GaHO$_2$, 2D sheet, on the lattice of AuHO2
functional: GGA-PBE
electron affinity: 4.08 eV

trigonal NbRe$_3$S$_6$Se$_2$ (space group #156)
functional: r2SCAN+D3(BJ)-ATM
density of states within about 0.4 eV of the Fermi level: 0.620 states/eV per atom
spin polarisation near the Fermi level: 32.52 %

tetragonal chromium orthoniobate (CrNbO$_4$) (space group #119), +3% biaxial strain in the (001) plane, other dimensions held
functional: revTPSS
magnetic moment: 0.50 μB/atom

hexagonal boron nitride (BN) (space group #187)
functional: GW (G0W0@PBE)
computed band gap: 5.99 eV
measured: optical gap = 6.04 eV (deep-UV cryogenic micro-photoluminescence of the exciton)

rhombohedral strontium chromium rhodium oxide Sr$_6$Cr$_2$Rh$_3$O$_{15}$ (space group #155)
functional: PBE+U
lattice constant a: 9.798 Å
lattice constant c: 13.12 Å

BiSbTe$_3$, 2D sheet, +2% biaxial strain in its plane
functional: HSE06@PBE
remark: doubtful
electron affinity: 4.45 eV

cubic perovskite CsHgF3 (space group Pm-3m)
functional: HSE06@PBE
computed smallest direct gap: 5.045 eV

TiSi (space group Cmmm), +1.6% uniaxial strain along [001], other dimensions held
functional: DFT-LDA
lowest optical phonon at the zone centre (negative if imaginary): 121.3 cm⁻¹